DFT results

DFT-PBE predicts that rock-salt AgCl has a high-frequency dielectric constant ε∞ of 4.98. Experimentally, AgCl (Fm-3m) has an electronic permittivity of 3.97.

DFT-r2SCAN gives beryllonite (BeNaPO4) (remark: of the electrons alone, at long wavelengths) a n of 1.56 and an optical birefringence of 0.0100. As measured, it has a refractive index of 1.558 (beryllonite, at 589 nm, single listed index) and a size of the birefringence of 0.009 (beryllonite, single crystal, at 589 nm).

HSEsol gives ThCr2Si2-type Pd2BaAs2 (space group I4/mmm) a lattice parameter a of 4.453 Å and a lattice constant c of 10.205 Å. Experimentally, it has a = 4.486, c = 10.315 Å (high-temperature form, ThCr2Si2 type).

BLYP predicts that Tl2SnS3 (space group C2/m) has a volume per atom of 34.8 Å^3/atom. Experiment gives it a volume of 27.15 Å³/atom (diffraction).

r2SCAN, corrected for spin-orbit coupling predicts that tetragonal CuBiOSe (space group P4/nmm) has a heat of formation of -0.62 eV per atom.

optB86b-vdW predicts that sodium beta-alumina (Al11NaO17) has a modulus of elasticity in shear (isotropic) of 69.3 GPa, an E_iso of 181 GPa, a Poisson's ratio of a randomly oriented polycrystal of 0.306, a C11 of 324 GPa, a C12 of 126 GPa and a C13 of 66.6 GPa. Experimentally, it has a Young's modulus of 210 GPa (β-Al2O3), a Poisson's ratio of 0.25 (β-Al2O3), a C11 of 338 GPa (beta alumina, single crystal, inelastic neutron scattering) and a C12 of 143 GPa (beta alumina, single crystal, inelastic neutron scattering).

DFT-PBEsol gives B2 AlNi a C33 of 227 GPa, a C44 of 128 GPa and a C66 of 128 GPa. In the lab, AlNi (Pm-3m) shows a C44 of 116.8 GPa (single crystal).

rev-vdW-DF2 gives CoP (space group Pnma) a lattice parameter a of 5.057 Å, a unit-cell parameter b of 3.263 Å and a lattice constant c of 5.523 Å. Experiment gives it a = 5.08, b = 3.28, c = 5.59 Å (powder X-ray diffraction, on the paper's own axes).

r2SCAN+rVV10, corrected for spin-orbit coupling predicts that tetragonal TiPbO3 has a computed bandgap energy of 2.02 eV.

r2SCAN+rVV10 gives cubic Tl2O3 a cohesive energy (Ec) of 3.49 eV per atom. Measurements on it find a cohesive energy of 3.12 eV per atom (heats of formation).

optB86b-vdW predicts that gamma-CuTi-type AgZr has a heat of formation of -0.15 eV per atom.

LAK predicts that spinel Cr2MnS4 (space group Fd-3m) has a magnetic moment of 0.86 μ_B/atom. Experimentally, it has a saturation moment per atom of 0.1857 μB (powder, 4.2 K, magnetisation).

MS2 predicts that pyrochlore Zr2Nd2O7 has a longitudinal sound speed cl of 6.83 km s⁻¹, a vT of 3.81 km s⁻¹ and a Debye characteristic temperature of 527 K. As measured, it has a Debye temperature of 514 K (pyrochlore, powder, calorimetric, heat capacity).

RPBE gives Pt a spin moment of platinum of 0.00 μB.

SCAN gives In4Te3 (space group Pnnm) a lattice parameter a of 12.915 Å, a unit-cell parameter b of 16.030 Å and a lattice constant c of 4.443 Å. Experimentally, it has a = 12.749 Å (single crystal, single-crystal X-ray diffraction, on the paper's own axes).

G0W0 from r2SCAN gives monoclinic In2Na2GeSe6 (space group Cc) (r2SCAN+rVV10 optimized structure) a computed direct band gap of 3.04 eV. As measured, it has a band gap of 2.47 eV (monoclinic).

DFT-PBE gives cubic Y2O3 (space group Ia-3) a lattice parameter a of 10.657 Å. When Y2O3 (Ia-3) is measured, a = 10.603 Å (cubic).

PBEsol, harmonic, on the crystal relaxed again in that gives chalcopyrite GaCuS2 a frequency of the highest optical mode at Γ with LO–TO splitting of 381 cm-1.

G0W0 and the Wannier-Mott model, for the lowest exciton, which may be dark or indirect gives orthorhombic Sn3HgCs2Se8 (space group P212121) (r2SCAN+rVV10 optimized structure) (remark: with the binding by the Wannier–Mott model) a computed opt. band gap of 2.19 eV. Measurements on it find a band gap of 1.96 eV (orthorhombic).

DFT (LDA) predicts that tetragonal CuSr2O2Cl2 (space group I4/mmm) has a lattice parameter a of 3.876 Å and a lattice constant c of 15.252 Å. In experiments on it, a = 3.972, c = 15.613 Å (K2NiF4-type body-centred tetragonal, 300 K, neutron diffraction).

revPBE+D3 predicts that scheelite-type KIO4 (remark: of the electrons alone, at long wavelengths) has a n of 1.64 and an optical birefringence of 0.0356. When KIO4 (I41/a) is measured, the refractive index is 1.6205 (tetragonal, at 589 nm).

DFT-PBEsol predicts that hexagonal Pr2O3 has a volume per atom of 15.6 Å^3/atom. Experiment gives Pr2O3 (P321) a volume of 15.40 Å³/atom (diffraction).

r2SCAN+D4 gives cubic Bi4Ge3O12 (space group I-43d) a computed bandgap energy of 4.20 eV. Experimentally, it has a band gap of 4.1 eV (eulytite, 298 K, approximate).

r2SCAN+D4 gives tetragonal GaAgS2 a frequency of the highest optical mode at Γ with LO–TO splitting of 396 cm-1.

HSE06+D3 predicts that fluorite-type SrCl2 (space group Fm-3m) has a TO(Γ) frequency of 148 cm-1. Experimentally, it has a zone-centre TO phonon of 141 cm⁻¹ (fluorite, F1u mode, infrared).

PET-OMATPES (a learned potential that was trained on r2SCAN), at its own relaxed structure and not DFT's gives hexagonal Sn3Lu5 (space group P63/mcm) a volume per atom of 26.1 Å^3/atom.

HSEsol predicts that 2H-WSe2 has a computed direct band gap of 2.09 eV. Measurements on WSe2 (P63/mmc) find a smallest direct gap of 1.78 eV (2H, single crystal, 117 K, A exciton series limit, n = 2 to 5, thickness above 200 nm, exciton absorption series).

vdW-DF2 predicts that L12 Rh3Nb has a heat of formation of -0.50 eV per atom.

r2SCANh predicts that NiTi austenite has a modulus of elasticity in shear (isotropic) of 84.7 GPa, an E_iso of 215 GPa, a Poisson's ratio of a randomly oriented polycrystal of 0.272, a C11 of 236 GPa, a C12 of 118 GPa and a C13 of 118 GPa. In experiments on it, the Young's modulus is 83 GPa (austenite, approximate), the Poisson's ratio is 0.33 (austenite), the C11 is 180 GPa (B2) and the C12 is 150 GPa (B2). In experiments on NiTi (phase not stated), the shear modulus is 27 GPa (parent (austenite) phase).

revPBE gives perovskite MnGdO3 a volume per atom of 12.2 Å^3/atom. In the lab, MnGdO3 (Pnma) shows a volume of 11.59 Å³/atom (diffraction).

revTPSS predicts that tetragonal K2CeP2O8 (space group I41/amd) has a lattice parameter a of 6.889 Å and a lattice constant c of 17.853 Å. In experiments on it, a = 7.032, c = 16.68 Å (diffraction).

optB86b-vdW predicts that BIBO (BiB3O6) has a C33 of 125 GPa, a C44 of 17.9 GPa and a C66 of 70.9 GPa.